Simulation summary

Experiment gives Sn3N4 (Fd-3m) a Vickers hardness of 11 GPa (load 1 N). Within GGA-PBE, spinel tin(IV) nitride [Fd-3m] is found to have an isotropic Poisson ratio (VRH) of 0.221, an empirically estimated Vickers hardness of 14.14 GPa, a longitudinal acoustic velocity (polycrystalline average) of 6.111 km s⁻¹, a speed of sound (shear waves, polycrystal) of 3.659 km s⁻¹ and a θD from the mean sound velocity of 500.4 K. Mg4SnSiO8 [F-43m] was studied in GGA-PBEsol, where its isotropic Poisson ratio (VRH) equals 0.283, its longitudinal acoustic velocity (polycrystalline average) equals 7.905 km s⁻¹, its speed of sound (shear waves, polycrystal) equals 4.351 km s⁻¹ and its θD from the mean sound velocity equals 660.9 K. Within GGA-PBE, fluorite-type barium bromide is found to have an isotropic Poisson ratio (VRH) of 0.334, a longitudinal acoustic velocity (polycrystalline average) of 2.949 km s⁻¹, a speed of sound (shear waves, polycrystal) of 1.474 km s⁻¹ and a θD from the mean sound velocity of 145.0 K. When WO3 (phase not stated) is measured, the Debye temperature is 380 K (1 to 55 K, calorimetric, heat capacity). Within DFT-LDA, ReO3-type tungstic oxide is found to have an isotropic Poisson ratio (VRH) of 0.278, a longitudinal acoustic velocity (polycrystalline average) of 7.826 km s⁻¹, a speed of sound (shear waves, polycrystal) of 4.341 km s⁻¹ and a θD from the mean sound velocity of 607.2 K. Within PET-OMat-S (machine-learned potential), FeGa4 [Im-3m] is found to have an isotropic Poisson ratio (VRH) of 0.281, a longitudinal acoustic velocity (polycrystalline average) of 4.797 km s⁻¹, a speed of sound (shear waves, polycrystal) of 2.649 km s⁻¹ and a θD from the mean sound velocity of 339.7 K. MgZnIn4O8 [F-43m] was studied in PW91, where its isotropic Poisson ratio (VRH) equals 0.318, its longitudinal acoustic velocity (polycrystalline average) equals 5.926 km s⁻¹, its speed of sound (shear waves, polycrystal) equals 3.064 km s⁻¹ and its θD from the mean sound velocity equals 429.7 K. Experimentally, Si (Fd-3m) has a Poisson's ratio of 0.23 (substrate, approximate), a Knoop hardness of 1150 kgf/mm², or 11.28 GPa (diamond, 300 K), a longitudinal speed of sound of 9.05 km/s, a transverse speed of sound of 5.39 km/s (single crystal) and a Debye temperature of 658 K (value at 0 K). silicon-I was studied in rSCAN, where its isotropic Poisson ratio (VRH) equals 0.210, its empirically estimated Vickers hardness equals 10.53 GPa, its longitudinal acoustic velocity (polycrystalline average) equals 9.043 km s⁻¹, its speed of sound (shear waves, polycrystal) equals 5.479 km s⁻¹ and its θD from the mean sound velocity equals 663.3 K. In the lab, TiC (Fm-3m) shows a Poisson's ratio of 0.19 (face centered cubic), a longitudinal speed of sound of 10.03 km/s (298 K), a transverse speed of sound of 6.1 km/s (ceramic, 96% dense, pulse-echo ultrasonic) and a Debye temperature of 845 K (calorimetric, per gram-atom basis, average or preferred value, low-temperature heat capacity). rock-salt titanium monocarbide was studied in GGA-PBE, where its isotropic Poisson ratio (VRH) equals 0.210, its longitudinal acoustic velocity (polycrystalline average) equals 10.01 km s⁻¹, its speed of sound (shear waves, polycrystal) equals 6.063 km s⁻¹, its θD from the mean sound velocity equals 921.0 K and its mean Fermi speed equals 5.677 10⁵ m/s. spinel ZnIn2O4 [Fd-3m] was studied in r²SCAN, where its isotropic Poisson ratio (VRH) equals 0.320, its longitudinal acoustic velocity (polycrystalline average) equals 6.017 km s⁻¹, its speed of sound (shear waves, polycrystal) equals 3.098 km s⁻¹ and its θD from the mean sound velocity equals 442.6 K. As measured, RbF (Fm-3m) has a Poisson's ratio of 0.299 (NaCl structure, polycrystal, 298 K, Voigt-Reuss-Hill average of single-crystal constants, from single-crystal elastic constants), a longitudinal speed of sound of 3.416 km/s (rock salt, 295 K, Hill average of single-crystal constants, ultrasonic pulse), a transverse speed of sound of 1.82 km/s (rock salt, polycrystal) and a Debye temperature of 221 K (rocksalt, calorimetric, low-temperature limit). Within SCAN, rubidium fluoride (RbF) [Fm-3m] is found to have an isotropic Poisson ratio (VRH) of 0.302, a longitudinal acoustic velocity (polycrystalline average) of 3.626 km s⁻¹, a speed of sound (shear waves, polycrystal) of 1.932 km s⁻¹ and a θD from the mean sound velocity of 229.0 K. Within GGA-PBEsol, Hf3ZrN4 [Pm-3m] is found to have an isotropic Poisson ratio (VRH) of 0.251, a longitudinal acoustic velocity (polycrystalline average) of 6.407 km s⁻¹, a speed of sound (shear waves, polycrystal) of 3.692 km s⁻¹ and a θD from the mean sound velocity of 540.8 K. Al3RhN [Pm-3m] (lattice parameters set to Fe3RhN values) was studied in DFT-LDA, where its isotropic Poisson ratio (VRH) equals 0.366, its longitudinal acoustic velocity (polycrystalline average) equals 8.547 km s⁻¹, its speed of sound (shear waves, polycrystal) equals 3.923 km s⁻¹ and its θD from the mean sound velocity equals 608.0 K.